First-principles data

At the PBEsol level, Cs2RuClBr5 in I4mm shows a density of states N(E) averaged over approximately EF ± 0.2 eV of 0.695 states/eV per atom, an electron spin polarization in an energy window around EF of -99.95 %, a Hill shear modulus of 6.19 GPa, a Hill-averaged Young's modulus of 15.82 GPa, a C11 of 20.94 GPa and a C12 of 5.57 GPa.
At the HSE06 level, HfCuAg3Zn in R3m shows a density of states N(E) averaged over approximately EF ± 0.2 eV of 0.193 states/eV per atom.
According to TPSS, LaTi2Al4 in I4/mmm has a density of states N(E) averaged over approximately EF ± 0.2 eV of 1.079 states/eV per atom.
At the PBEsol level, SrGa2Bi in P4/mmm (with the lattice vectors of SrSn2Bi) shows a density of states N(E) averaged over approximately EF ± 0.2 eV of 0.448 states/eV per atom.
According to LDA, NiB in Cmcm (sheared by +1.5% between the [010] and [100] axes) has a density of states N(E) averaged over approximately EF ± 0.2 eV of 0.277 states/eV per atom, a mean carrier speed at the Fermi energy of 4.646 10⁵ m/s, a strain energy of 0.785 meV per atom and a σ_shear of 2.185 GPa.
At the rev-vdW-DF2 level, TiRhCo4 in F-43m shows a density of states N(E) averaged over approximately EF ± 0.2 eV of 1.327 states/eV per atom, an electron spin polarization in an energy window around EF of -66.13 % and a maximum local spin moment of 1.511 μ_B.
Measurements on CrB2 (P6/mmm) find an ordered moment of 0.5 μB (for Cr, in a cycloidal order, by neutron scattering, on a very thin sample). At the LAK level, AlB2-type CrB2 (sheared by +1.5% between the [1-100] and [11-20] axes) shows a density of states N(E) averaged over approximately EF ± 0.2 eV of 0.301 states/eV per atom, a mean carrier speed at the Fermi energy of 4.352 10⁵ m/s, an electron spin polarization in an energy window around EF of 55.11 %, a maximum local spin moment of 2.318 μ_B, a strain energy of 1.532 meV per atom and a σ_shear of 4.035 GPa.
At the r2SCAN level, W7Ge in Pm-3 (with the lattice vectors of V7Ge) shows a density of states N(E) averaged over approximately EF ± 0.2 eV of 0.486 states/eV per atom.